Simulation summary

crystal, symmetry, case, functional, remark, result, experimental value
GaAlN2, P3m1, P3m1 order with 50% unlike pairs, r2SCAN, -, volume 10.9 Å³ per atom, -
trigonal O4SiSn, #149, P312 order with 12% unlike pairs, HSE06+BSE, -, refractive index at 589 nm with excitons 1.691, -
zincblende GaN, -, -, r2SCAN, -, shear modulus (Hill average) 111.6 GPa; Young's modulus (Hill average) 281.5 GPa; elastic constant C11 280.0 GPa; elastic constant C12 153.9 GPa; elastic constant C44 163.7 GPa, "C11 = 285 GPa (4.7 K, picosecond acoustics); GaN (F-43m): Young's modulus = 293 GPa (film, Berkovich nanoindentation), C12 = 149 GPa (film, 515 nm, 295 K, surface Brillouin scattering), C44 = 157.7 GPa (film, 515 nm, 295 K, surface Brillouin scattering); GaN (P63mc): shear modulus = 123 GPa (isotropic average of measured elastic constants)"
tetragonal Mg4O12TiZr3, #123, at 2 GPa, r2SCAN, -, mean electron mass 0.33 electron masses, -
SnC, P3m1, -, r2SCAN, -, volume 16.1 Å³ per atom, -
monoclinic ClPTa, #8, +2% biaxial strain in the (001) plane, MS0, -, density of states within about 0.2 eV of the Fermi level 0.251 states/eV per atom, -
tetragonal CuGe2MnSr, #119, -, LDA, -, lowest optical phonon at the zone centre (negative if imaginary) 93.38 cm⁻¹, -
monoclinic NiO6Sm2Zn, #12, -, HSE06, -, net moment 1.00 μB per atom, -
CaLaLiSSe2, Cmcm, -, PET-MAD-S 1.6 (machine-learned potential), -, volume 24.8 Å³ per atom, -
In3Ga3PSb5, Pm, +1.6% uniaxial strain along [001], PBEsol, -, volume 30.2 Å³ per atom, -
rhombohedral C4MgN8Zn3, #166, -, PET-MAD-S 1.6 (machine-learned potential), -, shear modulus (Hill average) 38.91 GPa; Young's modulus (Hill average) 104.8 GPa; elastic constant C11 148.3 GPa; elastic constant C12 61.61 GPa; elastic constant C13 80.34 GPa; elastic constant C33 378.2 GPa, -
tetragonal Bi2Cs2SSc2, #139, -, r2SCAN+rVV10, -, lattice constant a 4.981 Å; lattice constant c 19.47 Å; density 5.540 g/cm³; mean distance to the nearest neighbour 2.984 Å, -
PtZn, Pmmn, -, PBEsol, -, bulk modulus 192 GPa, -
MgCu2SiSe4, Pmn21, -, BLYP, -, calculated band gap 0.97 eV, -
monoclinic Mn2Ni3Pd2, #12, -, vdW-DF, -, net moment 1.38 μB per atom, -
orthorhombic AlAs2Ga2P, #44, -, PBEsol, -, volume 21.9 Å³ per atom, -
monoclinic BrRhTe, #12, -, rMS-RPBEl, -, hole mass (harmonic mean over directions) 0.991 m_e, -
rhombohedral AgGa2InSc4, #166, at 4 GPa, r2SCAN, -, density of states within about 0.2 eV of the Fermi level 0.712 states/eV per atom, -
tetragonal HfN5Ti4, #139, +2.25% uniaxial strain along [110], r2SCAN, -, lattice constant a 3.074 Å; lattice constant c 21.46 Å; density 7.207 g/cm³; mean distance to the nearest neighbour 2.090 Å; shortest distance from Ti to its first shell of neighbours 2.053 Å; longest distance from Ti to its first shell of neighbours 2.267 Å, -
tetragonal HgMg2Sc, #139, -, HSE06, doubtful: it includes the strain energy of another functional's geometry, energy of formation -0.26 eV per atom, -
rhombohedral CrN4NbTi2, #160, -, r2SCAN, -, volume 9.7 Å³ per atom, -
tetragonal GeIr4La2Pb3, #115, -, r2SCAN, -, volume 22.3 Å³ per atom, -
trigonal Al2MgO6Zr, #164, -, RPA@r2SCAN, -, energy of formation -3.21 eV per atom, -
triclinic Ga2MgSSe3, #1, -, PBEsol+D3, -, volume 23.4 Å³ per atom, -